{"compound": "monoclinic Ta3NbO5", "space_group": "Cm", "method": "OFR2", "density of states within about 0.2 eV of the Fermi level [states/eV per atom]": 0.319}
{"compound": "orthorhombic HgSn3TeSe3", "space_group": "Amm2", "method": "WC", "density of states within about 0.2 eV of the Fermi level [states/eV per atom]": 0.277}
{"compound": "Ni", "method": "DFT (PBEsol)", "density of states within about 0.2 eV of the Fermi level [states/eV per atom]": 1.684, "mean Fermi velocity [10⁵ m/s]": 2.801, "spin polarisation near the Fermi level [%]": -80.01, "largest spin moment on one atom [μB]": 0.604, "magnetocrystalline anisotropy (positive for an easy axis) [meV/atom]": 0.000, "magnetocrystalline anisotropy per volume (positive for an easy axis) [MJ/m³]": 0.000, "lab value": "ordered moment = 0.6 μB (for Ni, reduced to saturation at 0 K), magnetic anisotropy constant = -0.005 MJ/m³ (fcc, 298 K)"}
{"compound": "TiCoNi2Ge2", "space_group": "P4mm", "method": "DFT (PBEsol)", "density of states within about 0.2 eV of the Fermi level [states/eV per atom]": 1.125, "spin polarisation near the Fermi level [%]": -25.02, "shear modulus (Hill average) [GPa]": 44.34, "Young's modulus (Hill average) [GPa]": 122.0, "elastic constant C11 [GPa]": 202.3, "elastic constant C12 [GPa]": 131.4}
{"compound": "C15 CaNi2", "space_group": "Fd-3m", "method": "DFT (PBEsol)", "density of states within about 0.2 eV of the Fermi level [states/eV per atom]": 0.902, "shear modulus (Hill average) [GPa]": 48.28, "Young's modulus (Hill average) [GPa]": 125.6, "elastic constant C11 [GPa]": 157.7, "elastic constant C12 [GPa]": 79.06, "elastic constant C44 [GPa]": 55.35}
{"compound": "tetragonal SrAg2Al2", "space_group": "P4/nmm", "method": "DFT (PBEsol)", "remark": "doubtful", "density of states within about 0.2 eV of the Fermi level [states/eV per atom]": 0.511}
{"compound": "tetragonal Ti2MoPd", "space_group": "P4/mmm", "method": "optB88-vdW", "density of states within about 0.2 eV of the Fermi level [states/eV per atom]": 0.664, "mean Fermi velocity [10⁵ m/s]": 3.168}
{"compound": "cubic ReFeCoGe", "space_group": "F-43m", "method": "HSE06 hybrid DFT", "density of states within about 0.2 eV of the Fermi level [states/eV per atom]": 0.245, "spin polarisation near the Fermi level [%]": 83.78, "largest spin moment on one atom [μB]": 2.028}
{"compound": "tetragonal CeCoNiSb2", "space_group": "P4/nmm", "system": "on the lattice of CeCoNiAs2", "method": "DFT (PBEsol)", "remark": "doubtful", "density of states within about 0.2 eV of the Fermi level [states/eV per atom]": 0.716}
{"compound": "cubic Rh3Au", "space_group": "Pm-3m", "system": "on the lattice of Pt3Au", "method": "DFT (PBEsol)", "density of states within about 0.2 eV of the Fermi level [states/eV per atom]": 2.224, "mean Fermi velocity [10⁵ m/s]": 2.585}
{"compound": "tetragonal NpRh2Ge2", "space_group": "I4/mmm", "system": "+4.5% uniaxial strain along [001]", "method": "r2SCAN meta-GGA", "density of states within about 0.2 eV of the Fermi level [states/eV per atom]": 0.459, "spin polarisation near the Fermi level [%]": 10.01, "largest spin moment on one atom [μB]": 4.000, "energy relative to the unstrained cell [meV/atom]": 13.93, "uniaxial stress, positive in tension [GPa]": 5.262}
{"compound": "rock-salt ZnS", "space_group": "Fm-3m", "method": "DFT (PBEsol)", "density of states within about 0.2 eV of the Fermi level [states/eV per atom]": 0.249, "mean Fermi velocity [10⁵ m/s]": 3.600, "energy relative to the P63mc structure [meV/atom]": 270.5}
{"compound": "monoclinic ordered In2S0.5Se2.5", "space_group": "C2/m", "method": "r2SCAN meta-GGA", "density of states within about 0.2 eV of the Fermi level [states/eV per atom]": 0.068}
{"compound": "trigonal Pd2In3", "space_group": "P-3m1", "system": "+1.2% biaxial strain in the (0001) plane", "method": "DFT (PBEsol)", "density of states within about 0.2 eV of the Fermi level [states/eV per atom]": 0.298, "mean in-plane stress, positive in tension [GPa]": 2.158}
{"compound": "Hf2CSb", "space_group": "P63/mmc", "method": "HSE06 hybrid DFT", "density of states within about 0.2 eV of the Fermi level [states/eV per atom]": 0.368}
{"compound": "Zr3Rh", "space_group": "Pm-3n", "method": "r2SCAN meta-GGA", "density of states within about 0.2 eV of the Fermi level [states/eV per atom]": 1.261, "elastic constant C11 [GPa]": 152.8, "elastic constant C12 [GPa]": 115.0, "elastic constant C44 [GPa]": -39.57}